DFT-r2SCAN predicts that Cs₄SnGe₈ in #1 has an atomic volume of 39 Å³/atom.

As measured, B2O3 (P3121) has a volume of 9.05 Å³/atom (diffraction). r2SCANh gives diboron trioxide in #169 an atomic volume of 7 Å³/atom.

DFT-r2SCAN predicts that BaCo₂Ge₂ in #139 has a spin-spiral energy gain over the lowest collinear state of 0.0 meV per magnetic atom, a spin-spiral twist rate q of 0 ° per nm, an angle away from parallel or antiparallel alignment for the spiral's nearest rotating spins of 0.00 degrees and a portion of the energy cost of twisting the magnetic order offset by frustrated couplings of 0.00 %.

r2SCAN+rVV10 predicts that CaIrAs in #198 has an incompressibility of 99 GPa.

DFT-r2SCAN predicts that NiIrCu in #129 has a ρ_calc of 14.30 g/cm3, an energy above the convex hull of competing phases of 49 meV per atom, an E_coh of 5.19 eV/atom and a N(E_F) of 0.69 per eV per atom.

r2SCAN+U predicts that TiV₂O₆ in #84 has a highest magnetic moment on any atom of 0.79 μ_B, a net magnetization of 0.26 T and a lowest energy among non-FM spin configurations, referenced to FM of 2 meV per magnetic atom.

r2SCAN+DMFT at 600 K gives In2Cr2O7 in C2/m (double counting: following, bands: r2scan, kelvin: 600) a proportion of states on the magnetic ions at that gap's poorer edge of 72 %.

r2SCAN+rVV10 predicts that the (100) surface of MgB4O7 in Cmcm has a surface energy γ of 1.2 J/m².

DFT-r2SCAN predicts that TaVWCrAgAl in #156 has an atomic volume of 16 Å³/atom.

r2SCAN+rVV10 predicts that Ca4PbTe5 in I4/m has a ρ_calc of 5.13 g/cm3, an energy above the convex hull of competing phases of 10 meV per atom and an E_coh of 4.08 eV/atom.

DFT-r2SCAN gives AlV₃N₄ in #194 a ρ_calc of 5.83 g/cm3, an energy above the convex hull of competing phases of 67 meV per atom, an E_coh of 5.95 eV/atom and a N(E_F) of 0.08 per eV per atom.

r2SCAN+rVV10 predicts that VPt2Sb3 in R-3 has a ρ_calc of 9.91 g/cm3, an energy above the convex hull of competing phases of 328 meV per atom, an E_coh of 4.47 eV/atom and a N(E_F) of 0.58 per eV per atom.